Formula & Space group & Case & observed & Functional & Result \\
\hline
NbRh & P4/mmm & - & - & WC & density of electronic states g(E) within roughly 0.2 eV on either side of the Fermi level 0.816 states/eV per atom; Fermi-surface average of v$_F$ 6.107 10⁵ m/s \\
B20 manganese monosilicide & P2$_1$3 & uniaxial strain ε = +1.5% along [001] & unstrained MnSi (cubic B20, P213): ordered moment = 0.4 μB (for Mn, 0 K) & r²SCAN & density of electronic states g(E) within roughly 0.2 eV on either side of the Fermi level 0.261 states/eV per atom; spin polarisation near the Fermi level -45.04 %; largest local magnetic moment (spin contribution) 2.281 μB \\
sulfur & R-3m & - & - & rSCAN & density of electronic states g(E) within roughly 0.2 eV on either side of the Fermi level 1.042 states/eV per atom; Fermi-surface average of v$_F$ 3.569 10⁵ m/s \\
PdPtCoTe6 & P312 & - & - & HSE06 & density of electronic states g(E) within roughly 0.2 eV on either side of the Fermi level 0.212 states/eV per atom \\
FeB-type HfSi & Pnma & - & - & MS-PBEl & density of electronic states g(E) within roughly 0.2 eV on either side of the Fermi level 0.215 states/eV per atom \\
Hf$_2$NbSe$_2$Te$_4$ & P3m1 & - & - & TASK & density of electronic states g(E) within roughly 0.2 eV on either side of the Fermi level 0.321 states/eV per atom \\
MoOs$_3$ & Pmmn & +1.5% (100) biaxial strain & - & r²SCAN & density of electronic states g(E) within roughly 0.2 eV on either side of the Fermi level 0.737 states/eV per atom; total energy per atom referenced to zero strain 14.16 meV/atom; direction-averaged in-plane stress σ$_{ip}$ (positive for tension) 10.22 GPa \\
VCuCd$_2$ & P4/mmm & at the lattice parameters of VCuGa$_2$ & - & PBEsol & density of electronic states g(E) within roughly 0.2 eV on either side of the Fermi level 0.807 states/eV per atom; Fermi-surface average of v$_F$ 2.797 10⁵ m/s; spin polarisation near the Fermi level -37.60 %; largest local magnetic moment (spin contribution) 0.843 μB; Poisson's ratio (Voigt–Reuss–Hill average) 0.376; polycrystalline longitudinal elastic wave velocity v$_l$ 6.015 km s⁻¹ \\
Sb$_2$Ga$_2$Se$_3$Te$_3$ & P2/m & under +1.8% shear between [010] and [100] & - & TASK & density of electronic states g(E) within roughly 0.2 eV on either side of the Fermi level 0.312 states/eV per atom \\
cubic SrMoO3 & Pm-3m & - & shear modulus = 70 GPa (cubic perovskite) & PBEsol & density of electronic states g(E) within roughly 0.2 eV on either side of the Fermi level 0.355 states/eV per atom; G$_{VRH}$ 87.74 GPa; aggregate Young's modulus Y (VRH) 229.9 GPa; second-order elastic constant C$_{11}$ 387.2 GPa; second-order elastic constant C$_{12}$ 109.2 GPa; second-order elastic constant C$_{44}$ 63.91 GPa \\
NbTi$_2$SiC$_4$ & P3m1 & - & - & SCAN & density of electronic states g(E) within roughly 0.2 eV on either side of the Fermi level 0.440 states/eV per atom \\
CsAgF4 & P4/mmm & - & - & SCAN & density of electronic states g(E) within roughly 0.2 eV on either side of the Fermi level 0.200 states/eV per atom \\